## La2Rh2Au in Cmmm
PBEsol results
remark: without LO-TO splitting
highest zone-center phonon frequency: 148 cm⁻¹

## Au1 Ba2 Ge3 In4 in No. 115
r2SCAN results
density of states within about 0.4 eV of the Fermi level: 0.361 states/eV per atom

## Au5 Ga1 Sn4 in No. 1
v2-sregTM results
density of states within about 0.4 eV of the Fermi level: 0.402 states/eV per atom

## GdAu2In in Fm-3m, (110) surface, 4.9 Å film
PBEsol results
mean distance to the nearest neighbour: 2.890 Å
distance between the film's outermost nuclei: 2.714 Å
shortest distance between two atoms: 2.865 Å

## hafnium nitride in No. 194, O on the N site (ON), 1 out of 24
PBEsol results
density of states within about 0.4 eV of the Fermi level: 0.249 states/eV per atom

## Ga1 Sc2 Zn1 in No. 225, (110) facet, slab thickness = 7.0 Å
HISS results
calculated band gap: 0.00 eV

## BaCaCu2Si2 in P-3m1
r2SCAN results
lattice constant a: 4.102 Å
lattice constant c: 9.280 Å
density: 4.429 g/cm³
mean distance to the nearest neighbour: 2.679 Å
shortest distance between two atoms: 2.369 Å

## B2 Co2 Hf1 in No. 139
r2SCAN results
density of states within about 0.4 eV of the Fermi level: 0.386 states/eV per atom

## orthorhombic magnesium silicon nitride in No. 33, Ir on the Mg site (IrMg), 1 out of 8
PBEsol+SOC results
net spin moment of the cell: 0.988 μB
largest spin moment on one atom: 0.579 μB
largest orbital moment on one atom, in size: 0.405 μB

## Eu1 Ir1 Sn2 in No. 63, (010) facet, slab thickness = 5.5 Å
HSE06 results
work function: 3.25 eV

## BaCuBi in P63/mmc, Ge substituting for Bi, 1 in 8
optPBE-vdW results
substitution energy: 0.57 eV

## BaRuTeO6 in P312
mBEEF results
calculated band gap: 0.77 eV

## Hf3 N4 Zr1 in No. 160, neutral Hf vacancy (VHf) (site 1 of 3), 32-atom supercell, referenced to the pure elements
PBEsol results
formation energy: 3.62 eV

## Hg2 O3 Zn1 in No. 36, (100) facet, slab thickness = 10.5 Å
r²SCAN+D3(BJ) results
ionization potential: 5.45 eV

## TiRhGe in P63/mmc
r2SCAN results
volume: 14.6 Å³ per atom

## Cu3 Ni1 Ru3 in No. 42
SevenNet-0 (machine-learned potential) results
volume: 12.9 Å³ per atom

## baddeleyite (zirconia), Ru on the Zr site (RuZr), 1 out of 8
HSE06 results
substitution energy: 8.74 eV

## As2 Cs2 Ge1 in No. 72, neutral Cs vacancy (VCs), periodic cell with 30 atoms
WC results
remark: doubtful
net spin moment of the cell: 0.465 μB
largest spin moment on one atom: 0.094 μB

## Ba1 Ca1 Sr2 Te4 in No. 10, Cl on the Te site (ClTe) (next to 2 Ba, 1 Ca and 3 Sr), 1 out of 16
HSE06 results
remark: doubtful: the k-mesh, or the interpolation on it, may be too coarse
calculated widest gap near the Fermi level: 2.336 eV

## chalcopyrite magnesium silicon phosphide in No. 122, Fe on the Si site (FeSi), 1 out of 10
HSE06 results
lattice constant a: 5.702 Å
lattice constant c: 10.19 Å
mean distance from the doped site to its 4 nearest neighbours: 2.167 Å
change in volume per atom: -0.482 %

## H6 Mg2 Ru1 in No. 225, neutral Mg-on-Ru antisite defect (MgRu), 72-atom supercell, referenced to the pure elements
HSE06 results
remark: doubtful: it includes the strain energy of another functional's geometry
formation energy: 4.48 eV

## full-Heusler Co2FeAl
LDA results
density of states within about 0.4 eV of the Fermi level: 0.617 states/eV per atom
spin polarisation near the Fermi level: -28.32 %
largest spin moment on one atom: 2.593 μB
experiment: CoFe0.5Al0.5 (Pm-3m): ordered moment 2.68 μB (film, 10 nm, for Fe, 300 K, XMCD sum rules)

## YIrSi3 in I4mm, (100) surface, 4.2 Å film
PET-MAD-S 1.6 (machine-learned potential) results
surface energy: 1.41 J/m²

## Bi2 O4 Sr1 in No. 12, P on the O site (PO) (site 2 of 4), 1 out of 16
rVV10 results
net spin moment of the cell: 1 μB
largest spin moment on one atom: 0.510 μB

## Gd2 O4 Zn1 in No. 12, neutral O vacancy (VO) (site 3 of 4), periodic cell with 28 atoms
HSE06 results
calculated widest gap near the Fermi level: 3.254 eV
calculated gap between filled and empty levels: 3.254 eV
net spin moment of the cell: 56 μB
largest spin moment on one atom: 6.929 μB

## N5 Ta1 W4 in No. 8
PBEsol results
density of states within about 0.4 eV of the Fermi level: 0.446 states/eV per atom

## Rh1 Sb2 Sr6 in No. 189
PET-OMAD-S (machine-learned potential) results
formation energy: -0.63 eV per atom

## Mo2SSeTe2 in Cm, sheet, 1 layer
r²SCAN+D3(BJ) results
cleavage energy: 0.45 J/m²

## titanium(IV) nitride in No. 62
GW (G0W0 from r²SCAN) results
calculated band gap: 0.82 eV
experiment: Ti3N4 (phase not stated): optical gap 0.93 eV

## Ag1 Ga1 In1 La1 in No. 216, Cd on the In site (CdIn), doped with 25% cadmium
r2SCAN results
remark: doubtful
net spin moment of the cell: 0.391 μB
largest spin moment on one atom: 0.022 μB

## As1 Ba1 Pd1, (11-20) film, approx. thickness 9 Å, Pt instead of the outermost Pd
rev-vdW-DF2 results
work function: 3.51 eV

## Mo1 O2 Sc1 in No. 166
PBEsol+DMFT results
calculated band gap: 0.00 eV